First-principles data

When GaBP2 (R3m) (-0.5% uniaxial strain along [0001]) is calculated with PBEsol (remark: without LO-TO splitting), the top zone-centre optical mode is 728 1/cm. When 4H-zinc sulphide (+4.5% shear strain between [11-20] and [1-100]) is calculated with r2SCAN+D4 (remark: without LO-TO splitting), the top zone-centre optical mode is 345 1/cm. Experiment gives unstrained ZnS (F-43m) a highest zone-centre phonon of 277 cm⁻¹ (Raman scattering at room temperature). We ran MACE-MPA-0 (machine-learned potential) on Al4NiPt2Co (Pm) (remark: without LO-TO splitting) and found that its top zone-centre optical mode is 354 1/cm. We ran r2SCAN on cuprite-type silver(I) oxide (remark: without LO-TO splitting) and found that its top zone-centre optical mode is 551 1/cm. Experimentally, it has a highest zone-centre phonon of 540 cm⁻¹ (powder, 300 K, far-infrared absorption). When K2PdCl4 (P4/mmm) (+1.5% biaxial strain in the (001) plane) is calculated with PET-OMAD-S+D3(BJ) (machine-learned potential) (remark: without LO-TO splitting), the top zone-centre optical mode is 333 1/cm. Measurements on unstrained K2PdCl4 (P4/mmm) find a highest zone-centre phonon of 336 cm⁻¹ (vibrational spectroscopy). When MnGe3Se3Te (P4/mmm) is calculated with MACE-MPA-0 (machine-learned potential) (remark: not the ground state; without LO-TO splitting), the top zone-centre optical mode is 168 1/cm. When Co3Pd (Pmmm) is calculated with PET-OMat-S (machine-learned potential) (remark: without LO-TO splitting), the top zone-centre optical mode is 243 1/cm. When MoW2 (Fmmm) is calculated with PET-MAD-S 1.6 (machine-learned potential) (remark: without LO-TO splitting), the top zone-centre optical mode is 200 1/cm. We ran LDA on Si2CO6 (C2) (remark: without LO-TO splitting) and found that its top zone-centre optical mode is 1182 1/cm. When TaLaBa2O6 (R-3) (+3% biaxial strain in the (0001) plane) is calculated with PBE (remark: without LO-TO splitting), the top zone-centre optical mode is 715 1/cm. When W2MoTa (P2/m) is calculated with SevenNet-0 (machine-learned potential) (remark: without LO-TO splitting), the top zone-centre optical mode is 184 1/cm. We ran r2SCAN on GaAlN2 (Pmc21) (-3% uniaxial strain along [010]) (remark: without LO-TO splitting) and found that its top zone-centre optical mode is 749 1/cm. When Zn6K2O7 (P4_2/mnm) is calculated with MACE-MPA-0 (machine-learned potential) (remark: without LO-TO splitting), the top zone-centre optical mode is 668 1/cm. When zinc blende ZnSe (F-43m) (+2% biaxial strain in the (111) plane) is calculated with PBE (remark: without LO-TO splitting), the top zone-centre optical mode is 192 1/cm. In experiments on unstrained ZnSe (zinc blende, F-43m), the highest zone-centre phonon is 205 cm⁻¹ (powder, 300 K, Raman scattering). We ran GFN1-xTB (tight binding) on Si15C (Amm2) (remark: without LO-TO splitting) and found that its top zone-centre optical mode is 545 1/cm. When Sn2CuAu (P-3m1) is calculated with revPBE+D3(BJ) (remark: without LO-TO splitting), the top zone-centre optical mode is 236 1/cm. We ran MACE-MPA-0 (machine-learned potential) on AgRbBrI (R3m) (remark: without LO-TO splitting) and found that its top zone-centre optical mode is 99 1/cm. When β-germanium(IV) nitride is calculated with WC (remark: without LO-TO splitting), the top zone-centre optical mode is 873 1/cm. Experimentally, Ge3N4 (Fd-3m) has a highest zone-centre phonon of 854 cm⁻¹ (polycrystal, Raman). When CoFeB (Ima2) is calculated with PET-OMat-S (machine-learned potential) (remark: without LO-TO splitting), the top zone-centre optical mode is 532 1/cm. When Ba2TiNbO6 (P4/mmm) (at 2.5 GPa) is calculated with PBEsol (remark: without LO-TO splitting), the top zone-centre optical mode is 616 1/cm. When ZrSi3C2Ge2 (Pm) is calculated with SevenNet-l3i5 (machine-learned potential) (remark: without LO-TO splitting), the top zone-centre optical mode is 815 1/cm. When Y2In3N5 (I4/mmm) is calculated with PET-OMat-S (machine-learned potential) (remark: without LO-TO splitting), the top zone-centre optical mode is 558 1/cm. When AlNaSi (P4/nmm) (+1.5% biaxial strain in the (001) plane) is calculated with LDA (remark: without LO-TO splitting), the top zone-centre optical mode is 395 1/cm. We ran Stillinger-Weber (force field) on Cd5SSe2Te2 (R3m) (remark: without LO-TO splitting) and found that its top zone-centre optical mode is 346 1/cm.